Calculated properties

compound	space group	system	functional	remark	result	measured
Zr2TiPtSi4	Pm	-	PBE	-	ΔE<sub>f</sub> -0.6 eV/atom	-
orthorhombic FePt<sub>2</sub>Ni(1 1 0)	#47	6.5 Å film	MACE-MPA-0 (machine-learned potential)	-	surface energy 1.7 J m-2	-
β-gallium(III) oxide(1 0 0)	-	11.9 Å film	RPBE	-	EA 4.5 eV	electron affinity 4 eV (single crystal, (100) face, photoemission spectroscopy)
rhombohedral Na<sub>2</sub>ReI<sub>6</sub>	#148	-	SCAN	-	maximum spin magnetic moment on a single atom 2.315 μB	-
hexagonal ZrTaN<sub>2</sub>(11-20)	#187	6.1 Å film	PBE	-	average DOS within approximately ±0.2 eV of the Fermi level 0.471 states/eV per atom	-
wilkmanite (Ni3Se4)	C2/m	S substituting for Se (5-fold site), 25% S	vdW-DF-C09	-	average DOS within approximately ±0.4 eV of the Fermi level 0.655 states/eV per atom	-
ZnGeS3	-	sheet	LDA	doubtful	vacuum work function 6.7 eV	-
tetragonal Na<sub>2</sub>CdSnTe<sub>4</sub>	#121	-	PET-OMAD-S (machine-learned potential)	-	ΔE<sub>f</sub> -0.5 eV/atom	-
Zn4S3Se	Pmm2	-	PBEsol	-	volume 20 A^3/atom	-
orthorhombic HfTiSi<sub>4</sub>(1 1 0)	#22	4.2 Å film	PBEsol	-	surface energy 2.1 J m-2	-
rhombohedral MgZnSe<sub>2</sub>(11-20)	#160	8.2 Å film	PBE+D3(BJ)	-	ionization energy 6.0 eV	-
SnO2	P3221	(0001) surface, 10.4 Å film	PBE	-	EA 5.5 eV	SnO2 (P42/mnm): electron affinity 4.8 eV